| Formula | Symmetry | System | expt. | Functional | Remark | Result |
|---|---|---|---|---|---|---|
| GaTlSeTe | No. 187 | - | - | PBE+D3(BJ) | - | elastic constant C44 7.85 GPa; Poisson's ratio (Hill average) 0.280 |
| CsCl-type RuNb | - | - | - | rVV10 | without LO-TO splitting | highest zone-center phonon 136 cm⁻¹ |
| Ga2PAs | No. 8 | - | - | PET-OMat-S+D3(BJ) (machine-learned potential) | - | bulk modulus 74 GPa |
| Sn2CoCu4Ag | No. 160 | - | - | PET-OMat-S (machine-learned potential) | - | lowest optical phonon at the zone centre (negative if imaginary) 32.52 cm⁻¹ |
| WVN2 | P-3m1 | - | - | r²SCAN | - | density of states within about 0.2 eV of the Fermi level 0.475 states/eV per atom; mean Fermi velocity 5.063 10⁵ m/s |
| GeSi3 | No. 156 | under 1 GPa | - | B3LYP | - | calculated band gap 1.67 eV |
| CrWO4 | No. 65 | +1.5% [001] uniaxial strain, lateral dimensions fixed | - | PBE | - | density of states within about 0.4 eV of the Fermi level 0.206 states/eV per atom; largest spin moment on one atom 2.719 μB; energy relative to the unstrained cell 2.015 meV/atom; uniaxial stress, positive in tension 4.257 GPa |
| α-Sn | - | under 3 GPa | Sn (Fd-3m) at ambient pressure: volume 34.19 Å³/atom (diffraction) | MACE-MPA-0 (machine-learned potential) | - | volume 33.5 Å³ per atom |
| HfPN3 | No. 38 | - | - | PBEsol | - | bulk modulus 176 GPa |
| Ta3Nb2C5 | R-3m | -1% biaxial strain in the (0001) plane | - | PBE | - | density of states within about 0.2 eV of the Fermi level 0.337 states/eV per atom; energy relative to the unstrained cell 4.376 meV/atom; mean in-plane stress, positive in tension -6.430 GPa |
| ZrGeO4 | No. 115 | - | ZrGeO4 (I41/a): highest zone-centre phonon 802 cm⁻¹ (powder, Raman spectroscopy) | MACE-MPA-0 (machine-learned potential) | without LO-TO splitting | highest zone-center phonon 670 cm⁻¹ |
| ZrSiO4 | No. 216 | - | ZrSiO4 (I41/amd): volume 10.94 Å³/atom (diffraction) | MACE-MPA-0+D3(BJ) (machine-learned potential) | - | volume 24.0 Å³ per atom |
| W3TeO12 | Cm | at 5 GPa | - | r²SCAN | - | lattice constant a 10.63 Å; lattice constant b 10.63 Å; lattice constant c 3.807 Å; density 6.726 g/cm³; mean distance to the nearest neighbour 1.824 Å; mean distance from the Te site to its 6 nearest neighbours 1.885 Å |
| HfSrSb2S2 | No. 99 | - | - | PET-OMAD-S (machine-learned potential) | without LO-TO splitting | highest zone-center phonon 284 cm⁻¹ |
| SiGe | No. 186 | initial space group P63mc | - | PET-MAD-S 1.6 (machine-learned potential) | - | shear modulus (Hill average) 49.69 GPa; Young's modulus (Hill average) 122.9 GPa; elastic constant C11 148.9 GPa; elastic constant C12 50.61 GPa; elastic constant C13 31.15 GPa; elastic constant C33 177.2 GPa |
| TiHfGe2Si2 | No. 5 | -0.8% uniaxial strain parallel to [001] | - | SevenNet-0 (machine-learned potential) | - | energy relative to the unstrained cell 0.577 meV/atom; uniaxial stress, positive in tension -1.438 GPa |
| IrVSi2 | No. 26 | - | - | rev-vdW-DF2 | - | density of states within about 0.2 eV of the Fermi level 0.490 states/eV per atom |
| KNbSe3 | R3m | - | - | r²SCAN | - | density 4.425 g/cm³; mean distance to the nearest neighbour 2.631 Å; lattice constant a 7.232 Å; lattice constant c 9.170 Å; mean distance from the Se site to its first shell of neighbours 2.384 Å |
| ZrTaCN | R3m | - | - | PET-OMat-S (machine-learned potential) | - | volume 11.8 Å³ per atom |
| PdKCsBr4 | No. 47 | - | - | HSE06@PBE | - | calculated band gap 2.68 eV |
| B2 GaCo | No. 221 | -1.6% uniaxial strain parallel to [111] | - | PET-MAD-S 1.6 (machine-learned potential) | - | lowest optical phonon at the zone centre (negative if imaginary) 239.9 cm⁻¹ |
| SnZnS2 | No. 99 | - | - | PBE | doubtful: it includes the strain energy of another functional's geometry | formation energy -0.29 eV per atom |
| Mo2WTa2C5 | No. 156 | - | - | PBEsol | - | lattice constant a 2.941 Å; lattice constant c 14.18 Å; density 12.46 g/cm³; mean distance to the nearest neighbour 2.192 Å; shortest distance from C to its first shell of neighbours 2.165 Å; longest distance from C to its first shell of neighbours 2.272 Å |
| PbLi3 | No. 225 | - | - | r²SCAN | - | elastic constant C44 33.96 GPa; Poisson's ratio (Hill average) 0.225 |
| ZrSe2 | No. 137 | - | - | SCAN | doubtful: it includes the strain energy of another functional's geometry | formation energy -1.26 eV per atom |
| Ni2Th | No. 227 | - | - | MACE-MPA-0 (machine-learned potential) | - | bulk modulus 108 GPa |
| NbAlMg2O6 | No. 146 | R3 ordering, 77% unlike pairs | - | AM05 | doubtful: it includes the strain energy of another functional's geometry | energy relative to the R3 order with 46% unlike pairs 25.13 meV/atom |
| Pb5C3Ge2 | P3m1 | at 1.5 GPa | - | r²SCAN | - | density of states within about 0.2 eV of the Fermi level 0.200 states/eV per atom |
| LiAgCl2 | R-3m | - | - | PBE0@PBE | - | calculated smallest direct gap 5.266 eV |
| Al5P4As | No. 82 | (001) plane strained biaxially by -1% | - | GFN1-xTB (tight binding) | - | energy relative to the unstrained cell 1.361 meV/atom; mean in-plane stress, positive in tension -1.028 GPa |
| MnRu6Al | P4/mmm | on the lattice of MnNi6Al | - | revPBE | - | density of states within about 0.2 eV of the Fermi level 1.021 states/eV per atom; spin polarisation near the Fermi level 2.92 %; largest spin moment on one atom 1.040 μB |
| TaW3Se4Te4 | P3m1 | - | - | r2SCAN+rVV10 | - | lattice constant a 3.455 Å; lattice constant c 27.27 Å; density 9.181 g/cm³; mean distance to the nearest neighbour 2.616 Å |